Calculated properties

We ran HSE06@PBE on InGa3Al2N6 [P3m1] and found that its theoretical VBM–CBM gap is 2.19 eV.
When La3Sc2N5 [C2/m] (+1.5% (001) biaxial strain) is calculated with GGA-PBEsol, the cell volume per atom is 15.6 Å^3/atom.
When a two-dimensional (2D) nanosheet of LaI2 (under an in-plane biaxial strain of +0.8%) is calculated with GGA-PBEsol, the work function Φ is 3.89 eV.
When Sn2CGe [P3m1] is calculated with GGA-PBEsol, the lowest ω_opt(Γ) (< 0 if imaginary) is 42.68 1/cm.
When CsCuO [Cmcm] is calculated with RPBE+D3, the cell volume per atom is 28.5 Å^3/atom. Experimentally, it has a volume of 25.60 Å³/atom (diffraction).
When FeSn2 [Fmmm] (-2% uniaxial strain along [001]) is calculated with GGA-PBEsol, the DOS near EF (about ±0.4 eV) is 0.559 states/eV per atom, the largest single-site spin moment (m_max) is 1.607 μB, the E(ε) − E(0) is 4.602 meV/atom and the uniaxial stress (tension positive) is -4.048 GPa. As measured, unstrained FeSn2 (C16 (CuAl2 type), I4/mcm) has an ordered moment of 1.64 μB (for Fe, 5 K).
When GaSbAs2 [R3m] (on the lattice of GaAlAs2) is calculated with MACE-MPA-0 (machine-learned potential), the lowest ω_opt(Γ) (< 0 if imaginary) is -33.77 1/cm.
When ordered Sn0.25Ge0.375Si0.375 [P3m1] (under 4 GPa) is calculated with PET-OMAD-S (machine-learned potential), the lowest ω_opt(Γ) (< 0 if imaginary) is 20.95 1/cm.